First-principles data

Ba2O6SnTi [Fm-3m, #225] / DFT-PBEsol / lattice constant a: 8.116 Å
4H-SiC [P63mc], (10-10) surface, 10.7 Å film, hydrogen-capped / PBE+D3 / ionization energy: 5.00 eV
TaCr2 [P63/mmc], (10-10) surface, 4.2 Å film / DFT-r2SCAN (remark: doubtful) / density of states within about 0.2 eV of the Fermi level: 1.459 states/eV per atom
ordered W0.75Mo0.25STe [P3m1, #156] / DFT (LDA) / computed gap between filled and empty levels: 0.023 eV
Cd4Hg2SSeTe4 [C2, #5] / DFT-PBEsol / energy of mixing from Cd2HgSTe2 and Cd2HgSeTe2 in the Imm2 structure: -0.227 meV/atom
TiN (titanium(III) nitride), neutral oxygen in an interstitial position, 32-site supercell, μ_Ti at the Ti-rich limit / DFT-PBEsol / formation energy: 2.40 eV
ordered W0.5Mo0.5Se1.75Te0.25 [Cm, #8], arsenic substitutional on tellurium, sublattice concentration 1/4 / GFN1-xTB (tight binding) (remark: doubtful: it relaxed to a cell whose proportions differ from the given one's by over 8%) / computed widest gap near the Fermi level: 0.836 eV / computed gap between filled and empty levels: 0.000 eV
CN3NbTi3 [R3m, #160], neutral nitrogen on the carbon site, supercell size: 32 atoms / DFT-PBE / mean outward shift of the defect site's first shell of neighbours: 0.025 Å / largest shift of a host atom: 0.046 Å
LuNi4P2 [P42/mnm], (001) surface, 8.9 Å film / DFT-PBEsol / computed band gap: 0.00 eV; vs observed: bulk LuNi4P2 (P42/mnm): band gap = 0 eV (a metal, no gap)
ordered Ge0.25Sn0.5Si0.25O2 [P2/m, #10] / DFT-PBEsol / density: 6.231 g/cm³ / mean distance to the nearest neighbour: 1.882 Å / lattice constant a: 4.543 Å / lattice constant b: 3.006 Å / lattice constant c: 9.101 Å / β of the conventional cell: 91.26 °
InP (indium monophosphide), (1 1 0)-oriented surface, 8.4 Å thick film / HSE06@PBE / electron affinity: 3.80 eV; vs observed: electron affinity = 4.38 eV (single crystal, (110) face, photoelectric threshold minus gap)
2H-MoSSe [P6_3mc, #186], iodine substitutional on sulfur, biaxial ε∥ = +1.5% on (0001), doping level 1/8 / PBE+D3(BJ) / lattice constant a: 3.260 Å / lattice constant c: 12.59 Å / mean distance from the doped site to its 3 nearest neighbours: 2.761 Å / change in volume per atom: 2.338 %
ordered SnSe0.5S1.5, neutral tin on the selenium site in a sheet, supercell size: 36 atoms / DFT (LDA) / computed widest gap near the Fermi level: 0.465 eV / computed gap between filled and empty levels: 0.465 eV
stannite Cu2HgSnSe4 [I-42m], neutral Se-on-Sn antisite, 32-atom cell, from the pure elements / DFT-PBE / formation energy: 1.96 eV
KHg2 [Imma], (100) surface, 7.6 Å film / DFT-PBEsol / surface energy: 0.31 J/m²
MnSnO3 [R3c] / DFT-PBE (remark: not the ground state) / lattice constant a: 5.440 Å / lattice constant c: 14.31 Å / density: 6.021 g/cm³ / mean distance to the nearest neighbour: 2.086 Å / mean distance from Mn to its 6 nearest neighbours: 2.228 Å
O6PbSr2Ti [P4mm, #99] / DFT-PBE / shear modulus (Hill average): 42.12 GPa / Young's modulus (Hill average): 107.5 GPa / elastic constant C11: 206.4 GPa / elastic constant C12: 70.71 GPa / elastic constant C13: 62.65 GPa / elastic constant C33: 63.43 GPa
ordered Al0.25Ga0.75P0.5As0.5 [R3m, #160] / GW (G0W0@PBE) / computed band gap: 1.73 eV
dhcp Al [P63/mmc], (0001) surface, 11.8 Å film / DFT-PBE (remark: doubtful) / density of states within about 0.2 eV of the Fermi level: 0.487 states/eV per atom
α-Ga4GeO8, neutral oxygen vacancy defect (next to 2 Ga and 1 Ge), 26-atom supercell, elemental reference states / PBEsol+D3(BJ) (remark: doubtful: it includes the strain energy of another functional's geometry) / formation energy: 4.82 eV
(1 0 0) collapsed tetragonal calcium iron arsenide surface, 3.9 Å thick film / DFT-PBEsol (remark: doubtful) / density of states within about 0.2 eV of the Fermi level: 1.127 states/eV per atom
AgAuNb2Sc2 [Cm, #8] / DFT-PBE / lattice constant a: 13.04 Å / lattice constant b: 3.026 Å / lattice constant c: 6.031 Å / density: 8.326 g/cm³ / mean distance to the nearest neighbour: 2.965 Å / β of the conventional cell: 103.4 °
inverse Heusler Mn2RuSi [F-43m] / DFT-PBEsol (remark: doubtful) / density of states within about 0.2 eV of the Fermi level: 0.326 states/eV per atom / mean Fermi velocity: 2.326 10⁵ m/s / spin polarisation near the Fermi level: 85.97 % / largest spin moment on one atom: 2.569 μB
FeCo2Ni3 [P4mm] / AM05 / magnetic moment: 1.27 μB per atom
In2PAs [P-4m2], neutral As vacancy, 32-atom cell / DFT-PBE (remark: doubtful) / net spin moment of the cell: 0.500 μB / largest spin moment on one atom: 0.017 μB
ordered CrSe0.5Te0.5 [P4mm, #99] / DFT-PBEsol / magnetic moment: 0.19 μB per atom
Br6MnNb [P-31m, #162] / vdW-DF-C09 (remark: doubtful) / density of states within about 0.4 eV of the Fermi level: 0.348 states/eV per atom / spin polarisation near the Fermi level: -34.78 %
(0 1 0) Pb3Se2Te surface [C2/c, #15], 19.8 Å thick film / DFT-r2SCAN / electron affinity: 4.16 eV
chalcopyrite copper aluminium disulphide [I-42d, #122], neutral copper on the aluminum site, supercell size: 32 atoms / DFT-PBE (remark: doubtful: the moment doesn't fit the electron count, so bands are partly filled on this k-mesh) / computed widest gap near the Fermi level: 1.635 eV / computed gap between filled and empty levels: 0.000 eV; vs observed: undoped CuAlS2 (I-42d): band gap = 3.58 eV (single crystal, A exciton series limit, low temperature, exciton reflectivity)
YSc2N3 [Immm], (010) surface, 4.7 Å film / revPBE / electron affinity: 2.15 eV
delafossite CuO2Sc [R-3m, #166] / DFT-PBEsol / computed widest gap near the Fermi level: 2.208 eV / computed gap between filled and empty levels: 2.208 eV; vs observed: optical gap = 3.88 eV (3-layer polytype, powder, UV-vis absorption spectra)
(0 0 1) CrB-type calcium monosilicide surface, 5.8 Å thick film / DFT (LDA) / density of states within about 0.2 eV of the Fermi level: 1.095 states/eV per atom